r2SCAN+D3(BJ) predicts that CaMg2As2 (space group P-3m1) has an electron effective mass of 0.39 m₀.
AM05 gives InAlPAs (space group P3m1, no. 156) (+1.5% biaxial strain in (0001), no Poisson relaxation) a calculated minimum direct band gap of 1.073 eV.
HSE06@PBE predicts that rock-salt RbCl (at a pressure of 0.5 GPa) has a calculated minimum direct band gap of 6.430 eV. Experiment gives RbCl (rock salt, Fm-3m) at ambient pressure a band gap of 8.5 eV (mostly low-temperature values).
r²SCAN predicts that cubic diamond (C) (at a pressure of 10 GPa) has a volume per atom of 5.5 A^3/atom. Experimentally, C (Fd-3m) at ambient pressure has a volume of 5.67 Å³/atom (293 K, diffraction).
GGA-PBE predicts that rock-salt KF has a shear modulus (VRH average) of 16.76 GPa, a polycrystalline Young's modulus (Hill) of 42.30 GPa, a stiffness matrix element C11 of 60.69 GPa, a stiffness matrix element C12 of 14.04 GPa, a stiffness matrix element C44 of 13.40 GPa and a Poisson's ratio ν_H in the Hill approximation of 0.262. In the lab, it shows a shear modulus of 16.4 GPa, a Young's modulus of 41 GPa, a C11 of 64.8 GPa (NaCl type, single crystal, 300 K, adiabatic), a C12 of 14.6 GPa (single crystal, 300 K), a C44 of 12.32 GPa (single crystal, 300 K) and a Poisson's ratio of 0.28.
PET-OMAD-S (machine-learned potential) predicts that zinc-blende ZnS (space group F-43m, no. 216) has a volume per atom of 19.2 A^3/atom. In the lab, it shows a volume of 19.78 Å³/atom (diffraction).
HSE06@PBE gives BAl2P3 (space group I-4m2, no. 119) a calculated band gap of 1.68 eV.
PET-OMAD-S (machine-learned potential) predicts that AlH3 (space group R-3c, no. 167) (at a pressure of 6 GPa) (remark: without LO-TO splitting) has a maximum zone-center phonon frequency (no LO-TO splitting) of 1945 cm⁻¹.
PBEsol+D3(BJ) gives Al2PSb (space group P-4m2) (+2.4% uniaxial strain along [110]) a calculated band gap of 0.46 eV.
DFT-LDA predicts that CaScGeH (space group P-6m2, no. 187) has a volume per atom of 18.1 A^3/atom.
RPBE+D3 predicts that hexagonal La2O3 has a calculated band gap of 3.94 eV. In the lab, it shows a band gap of 5.4 eV.
PBE0@PBE gives AgNCO (space group R3m, no. 160) (same cell size and shape as NaNCO) a calculated band gap of 4.12 eV.
GGA-PBEsol gives auricupride (AuCu3) (at a pressure of 12 GPa) a B_0 of 235 GPa. When AuCu3 (Pm-3m) at ambient pressure is measured, the bulk modulus is 152 GPa.
r²SCAN gives MoCo2Al (space group P4/mmm, no. 123) a formation enthalpy of -0.19 eV atom⁻¹.
GGA-PBEsol predicts that CuAu-ordered GaAlN2 (space group P-4m2) (+0.8% biaxial strain in the (001) plane) has a longitudinal wave velocity of the polycrystalline aggregate of 8.461 km s⁻¹, a polycrystalline shear wave velocity of 4.855 km s⁻¹ and a Debye temperature (elastic) of 722.0 K.
GGA-PBEsol gives α-GeTe (at a pressure of 3 GPa) a stiffness matrix element C44 of 62.98 GPa, a Poisson's ratio ν_H in the Hill approximation of 0.210, a longitudinal wave velocity of the polycrystalline aggregate of 4.203 km s⁻¹, a polycrystalline shear wave velocity of 2.545 km s⁻¹ and a Debye temperature (elastic) of 287.5 K. In the lab, GeTe (R3m) at ambient pressure shows a Poisson's ratio of 0.27 (resonant ultrasound spectroscopy at room temperature). In the lab, GeTe (rhombohedral, R3m) at ambient pressure shows a longitudinal speed of sound of 3.384 km/s (ceramic, 300 K, ultrasonic flaw detector) and a transverse speed of sound of 1.959 km/s (ceramic, 300 K, ultrasonic flaw detector). In the lab, GeTe (trigonal, distorted NaCl, R3m) at ambient pressure shows a Debye temperature of 205 K (calorimetric, three-dimensional Debye fit, 50 K to room temperature).